DFT results

Crystal; Space group; Case; Method; Remark; Result; experiment
Ba₄Zn₂SbAsBi₂; Cm; constrained to the Sr₄Zn₂SbAsBi₂ lattice; DFT (PBEsol); -; lowest optical phonon at the zone centre (negative if imaginary) 28.52 cm⁻¹; -
Ga4Al2BAs7; R3m; -; hybrid DFT (HSE06); -; "calculated smallest direct gap 0.691 eV; hole mass (harmonic mean over directions) 0.171 m_e"; -
TaMnIrAl; F-43m; -; r2SCAN50; -; calculated band gap 3.5 eV; -
CaIr₂BP; I4mm; -; hybrid DFT (HSE06); -; volume 15 Å³ per atom; -
SrMgAl4; P6/mmm; on the lattice of SrMgGa4; DFT (PBEsol); -; resistivity at 300 K 15 μΩ cm; -
Rh₃Al; P6₃/mmc; constrained to the Rh₃In lattice; hybrid DFT (HSE06); -; calculated band gap 0.0 eV; -
MoNi₂; Immm; constrained to the MoPt₂ lattice; hybrid DFT (HSE06); -; "density of states within about 0.2 eV of the Fermi level 0.580 states/eV per atom; mean Fermi velocity 4.974 10⁵ m/s"; -
Ni5Sn; C2/m; -; hybrid DFT (HSE06); -; volume 12 Å³ per atom; -
3R-AgInO₂; -; uniaxially strained by -3% along [11-20]; mBEEF; -; volume 15 Å³ per atom; unstrained AgInO2 (R-3m): volume 14.63 Å³/atom (diffraction)
YTa₂Ge₂; I4/mmm; -; mBEEF; -; volume 19 Å³ per atom; -
Mn₂B₂Si; Cmmm; (001)-plane biaxial strain: -2.4%, cell clamped out of plane; DFT (r2SCAN); without LO-TO splitting; highest zone-center phonon frequency 1041 cm⁻¹; -
KAuI₂; C2/m; -; DFT (r2SCAN); -; formation energy -1.0 eV per atom; -
MgGeO₃ ilmenite; -; ε_biax = -1.5% in the (10-10) plane; DFT (PBEsol); -; volume 10 Å³ per atom; unstrained MgGeO3 (R-3): volume 9.67 Å³/atom (diffraction)
CsHO; Cmc2₁; ε_biax = -3% in the (001) plane; r2SCAN+D3(BJ); -; calculated smallest direct gap 4.567 eV; -
MgCdZnSe₂S; C2; -; hybrid DFT (HSE06); doubtful: it includes the strain energy of another functional's geometry; energy of mixing from MgCdZnS3 and MgCdZnSe3 in the Imm2 structure 7.582 meV/atom; -
ZrSnS₄; P-3m1; 2:2 superlattice; rev-vdW-DF2; -; volume 23 Å³ per atom; -
BeZnSi₂Sb₄; I-4; -; PET-MAD-S 1.6 (machine-learned potential); -; "elastic constant C44 44.61 GPa; Poisson's ratio (Hill average) 0.254; longitudinal speed of sound in a polycrystal 4.617 km/s; transverse speed of sound in a polycrystal 2.651 km/s; elastic Debye temperature 296.0 K"; -
ZrIrNiSi2; I-4m2; -; HISS; -; "density of states within about 0.2 eV of the Fermi level 0.382 states/eV per atom; shear modulus (Hill average) 115.0 GPa; Young's modulus (Hill average) 294.4 GPa; elastic constant C11 349.6 GPa; elastic constant C12 161.5 GPa; elastic constant C13 143.1 GPa"; -
Ac₂SeSBr₂; P-4m2; -; r2SCAN+D3(BJ); -; "lowest optical phonon at the zone centre (negative if imaginary) 56.62 cm⁻¹; mean electronic relative permittivity 4.639; long-wavelength refractive index (mean over directions) 2.154; birefringence (extraordinary less ordinary index) -0.099"; -
MgZn₃CdTe₅; P1; -; DFT (r2SCAN); -; "longitudinal speed of sound in a polycrystal 3.683 km/s; transverse speed of sound in a polycrystal 1.933 km/s; elastic Debye temperature 205.3 K"; -
ordered Hf₀.₅Zr₀.₅O₂; Pmmn; applied [010]–[100] shear of +0.75%; DFT (PBEsol); -; "energy relative to the unstrained cell 0.336 meV/atom; shear stress 1.304 GPa"; -
Pb₂CdSnS₄; R-3m; -; DFT (LDA); -; calculated smallest direct gap 0.320 eV; -
TaAl₃; P4/mmm; -; r2SCAN+rVV10; -; "density of states within about 0.2 eV of the Fermi level 0.373 states/eV per atom; mean Fermi velocity 6.523 10⁵ m/s"; -
Sr₃Sc₂O₅Te; P4/mmm; -; r2SCAN+D3(BJ)-ATM; -; mean electron effective mass 0.48 electron masses; -